Simulation summary

RuSi₃B₄C₃ (space group P3m1) by r2SCAN => density 4.13 g/cm³, energy above competing phases 243 meV/atom, cohesive energy 6.20 eV/atom, states at Fermi level 0.25 per eV per atom
(114) Na₄ScAs surface (space group I4/mmm) by r2SCAN => work function 2.86 eV
MnRh₂O₄ (space group Pnma) by r2SCAN+U => bulk modulus 217 GPa
Y₂O₂Se (yttrium oxyselenide) (space group P3̄m1) by HSE06 => theoretical least direct gap 3.43 eV, theoretical band gap with spin-orbit coupling 3.05 eV
LiB (lithium monoboride) (space group R3̄m), spin-orbit: if heavy by r2SCAN with the coupling to phonons => Sommerfeld coefficient γ in r2SCAN, with any correction for spin-orbit coupling 1.25 mJ/(mol K²)
(011) Ni₁₂B₃P surface (space group Pm), nonmagnetic calculation by PBEsol => surface energy 2.41 J/m2
ordered Rb₀.₇₅Li₀.₂₅Br (space group Pmmn) by BSE on r2SCAN => linear dichroism of the Li K edge 17.00 Mb, depth of the Li K edge's first peak under the conduction band by the Bethe-Salpeter equation 0.7 eV
BeCN₂ (space group Cmc2₁) by r2SCAN => formation energy -0.60 eV/atom
(101̄7) CsDyS₂ surface (space group R3̄m) by r2SCAN+rVV10 => surface energy 0.54 J/m2
Fe2O3 (space group Ia-3) by r2SCAN+U => shear modulus 83 GPa, Young's modulus 219 GPa; vs measured: Fe2O3 (hematite, R-3c): Young's modulus = 200 GPa (approximate); Fe2O3 (trigonal, R-3c): shear modulus = 93 GPa (polycrystal, 293 K, isotropic average from single-crystal data)
La₂Th₃BSb₃ (space group P6₃/mcm) by r2SCAN => theoretical band gap 0.00 eV
AlBN₂ (space group P4̄m2), temperature: 300, grain: 20, mass of: B, mass: 27.0 by Boltzmann equation in r2SCAN, with B's mass set to 27 => mean lattice thermal conductivity in grains of 20 nm at 300 K by the Boltzmann equation in r2SCAN, with one element's mass changed 18.55 W/(m K)
Y₅CN₄ (space group I4/mmm) by r2SCAN => net magnetic moment 0.00 μB/atom
ZnAlF₅ (space group C2/c) by r2SCAN => density 3.95 g/cm³, energy above competing phases 41 meV/atom, cohesive energy 4.63 eV/atom
HfGeAs (space group P4/nmm) by r2SCAN => shear modulus 72 GPa, Young's modulus 181 GPa
VO (vanadium monoxide) (space group Cmcm) by HSE06 => theoretical least direct gap 3.37 eV
LuVRh₂SbAs (space group P4̄m2), temperature: 300 by r2SCAN => lattice thermal conductivity in its best direction at 300 K by the Boltzmann equation in r2SCAN 9.57 W/(m K), mean lattice thermal conductivity with one isotope of each element at 300 K by the Boltzmann equation in r2SCAN 9.17 W/(m K), share of the heat-carrying phonons' scattering that is by four-phonon collisions at 300 K by the Boltzmann equation in r2SCAN 3.5 %, free path beyond which half of the heat is carried at 300 K by the Boltzmann equation in r2SCAN 49.5 nm, lattice thermal conductivity along a at 300 K by the Boltzmann equation in r2SCAN 9.57 W/(m K), lattice thermal conductivity along b at 300 K by the Boltzmann equation in r2SCAN 9.57 W/(m K)
KMg2ScS4 (space group P-3m1), (01-12) surface by r2SCAN => surface energy 0.53 J/m2
Y₃In₃Sb₂O₁₄ (space group C2/m) by r2SCAN => bulk modulus 179 GPa
SrNi2P2 (space group I4/mmm) by r2SCAN => density 5.28 g/cm³, energy above competing phases -1 meV/atom, cohesive energy 4.45 eV/atom, states at Fermi level 0.59 per eV per atom
(101̄1) Ti₂Nb surface (space group P6/mmm) by r2SCAN => surface energy 2.03 J/m2
Fe₄Ni₆Pt₃ (space group I4̄3m) by r2SCAN => bulk modulus 207 GPa
cubic indium nitride by r2SCAN => density 6.85 g/cm³, energy above competing phases 13 meV/atom, cohesive energy 3.68 eV/atom, states at Fermi level 0.00 per eV per atom; vs measured: density = 6.97 g/cm³ (cubic, X-ray); InN (P63mc): cohesive energy = 3.86 eV per atom (heats of formation)
Li3P (space group Fm-3m) by r2SCAN+rVV10, Reuss's bound at 300 K => Reuss bulk modulus at 300 K by r2SCAN 41.1 GPa; vs measured: Li3P (hexagonal Na3As-type, P63/mmc): bulk modulus = 30 GPa (powder, 300 K, XRD pressure-volume data)
schiavinatoite (NbBO₄), temperature: 300 by Boltzmann equation in r2SCAN => mean lattice thermal conductivity in r2SCAN at 300 K 38.4 W/(m K), lattice thermal conductivity in its worst direction at 300 K by the Boltzmann equation in r2SCAN 34.55 W/(m K), ratio of the best direction's lattice thermal conductivity to the worst's at 300 K by the Boltzmann equation in r2SCAN 1.34, mean width of the phonons, as a share of their frequency, at 300 K by the Boltzmann equation in r2SCAN 0.65 %, share of the lattice thermal conductivity that is tunnelling between modes at 300 K by the Boltzmann equation in r2SCAN 1.21 %
Ag7HgZrNb7O24 (space group R3) by r2SCANh => formation energy -2.12 eV/atom
Ba₂CeO₄ (space group P6̄2m) by r2SCAN => volume 17.9 Å³/atom
Sc₆ZrN₇ (space group R3̄m) by r2SCAN => phonon-limited resistivity at 300 K 26.0 μΩ cm
NdAl(BO₃)₂ (space group R3̄) by r2SCAN => volume 10.3 Å³/atom
D023 HfAl3 (space group I4/mmm) by r2SCAN => net magnetic moment 0.00 μB/atom
CsTlNi2Cr3O12 (space group P213), temperature: 300, mass of: Tl, mass: 39.0 by Boltzmann equation in r2SCAN+U, with Tl's mass set to 39 => mean width of the phonons, as a share of their frequency, at 300 K by the Boltzmann equation in r2SCAN+U, with one element's mass changed 8.35 %
PbLuMn₂Te₈ (space group Amm2) by r2SCAN+rVV10, from the optical spectrum => plasma energy of the free electrons 5.02 eV